1. w-boron nitride in P6₃mc, No. 186, (0001) in-plane biaxial strain of +1.5%, no out-of-plane cell relaxation: PET-OMAD-S (machine-learned potential) (remark: without LO-TO splitting) highest zone-center phonon 1099 cm-1 [measured: unstrained BN (hexagonal, P63/mmc): highest zone-centre phonon 1370 cm⁻¹ (Lorentz oscillator parameters from literature infrared data)]
2. CrSBr (chromium sulfide bromide) in Pmmn, No. 59, under 2 GPa pressure: rev-vdW-DF2 (remark: without LO-TO splitting) highest zone-center phonon 364 cm-1 [measured: CrSBr (orthorhombic layered, Pmmn) at ambient pressure: highest zone-centre phonon 367.5 cm⁻¹ (single crystal, Raman scattering)]
3. W2CuNiAl8 in P4/mmm: SevenNet-l3i5 (machine-learned potential) (remark: without LO-TO splitting) highest zone-center phonon 418 cm-1
4. In (indium) in R3̄m, No. 166: MACE-MPA-0 (machine-learned potential) (remark: without LO-TO splitting) highest zone-center phonon 79 cm-1
5. hcp gold: MACE-MPA-0 (machine-learned potential) (remark: without LO-TO splitting) highest zone-center phonon 129 cm-1
6. CuAgO in Cmme, No. 67, -1% uniaxial strain parallel to [001]: PBEsol (remark: without LO-TO splitting) highest zone-center phonon 677 cm-1
7. Ni3Sb in Pm-3m: PBEsol (remark: without LO-TO splitting) highest zone-center phonon 253 cm-1
8. Ti₂CaBaO₆ in P4/mmm, No. 123, biaxially strained by +0.5% in the (001) plane: PET-MAD-S 1.6+D3(BJ) (machine-learned potential) (remark: without LO-TO splitting) highest zone-center phonon 784 cm-1
9. Si₂N₂O (disilicon dinitride oxide) in Cmc2₁, No. 36, -1% uniaxial strain parallel to [100]: PET-OMat-S (machine-learned potential) (remark: without LO-TO splitting) highest zone-center phonon 1064 cm-1
10. hexagonal Ag2O in P-3m1, +3% biaxial strain in the (0001) plane: LDA (remark: without LO-TO splitting) highest zone-center phonon 337 cm-1 [measured: unstrained Ag2O (Pn-3m): highest zone-centre phonon 540 cm⁻¹ (powder, 300 K, far-infrared absorption)]
11. LaLi₃PAs in P3m1, No. 156: SevenNet-0 (machine-learned potential) (remark: without LO-TO splitting) highest zone-center phonon 381 cm-1
12. Zn2SnGeO6 in R3: PBEsol (remark: without LO-TO splitting) highest zone-center phonon 694 cm-1
13. SrSnO₃ (strontium stannate) in Imma, No. 74: revPBE+D3 (remark: without LO-TO splitting) highest zone-center phonon 690 cm-1
14. Te₂MoO₉ in P3̄m1, No. 164: PET-OMat-S (machine-learned potential) (remark: without LO-TO splitting) highest zone-center phonon 930 cm-1
15. Hf2SnGeO8 in Immm, at 5 GPa: PBEsol (remark: without LO-TO splitting) highest zone-center phonon 806 cm-1
16. SnS, sheet, on the lattice of SnSe: SevenNet-0 (machine-learned potential) (remark: without LO-TO splitting) highest zone-center phonon 251 cm-1
17. GeSi3O8 in Cmmm, +3% biaxial strain in the (010) plane: PBE (remark: without LO-TO splitting) highest zone-center phonon 843 cm-1
18. TiO₂ (titanium dioxide) in P4₂/nmc, No. 137, cell parameters taken from ZrO₂: PBE (remark: without LO-TO splitting) highest zone-center phonon 548 cm-1 [measured: unstrained TiO2 (rutile, P42/mnm): highest zone-centre phonon 826 cm⁻¹ (Raman-active B2g mode)]
19. Ga4Te2SeS in P3m1: PBE+D3(BJ) (remark: without LO-TO splitting) highest zone-center phonon 300 cm-1
20. MgCdSSe in R3m, +2.4% uniaxial strain along [0001], other dimensions held: PBEsol (remark: without LO-TO splitting) highest zone-center phonon 320 cm-1
21. InAlN2 in P3m1: PET-OMAD-S (machine-learned potential) (remark: without LO-TO splitting) highest zone-center phonon 702 cm-1
22. Ta4GeC3 in P-43m, +1.5% uniaxial strain along [001]: LDA (remark: without LO-TO splitting) highest zone-center phonon 696 cm-1
23. ordered Si₀.₅Ge₀.₅ in Pmma, No. 51, biaxially strained by +2.4% in the (100) plane: LDA (remark: without LO-TO splitting) highest zone-center phonon 467 cm-1 [measured: Si0.5Ge0.5 (diamond-type random alloy, Fd-3m): highest zone-centre phonon 490 cm⁻¹ (film, 300 K, Raman scattering)]
24. Zn₂CuNi in Pmmm, No. 47, biaxially strained by +1.2% in the (010) plane: PBE (remark: without LO-TO splitting) highest zone-center phonon 227 cm-1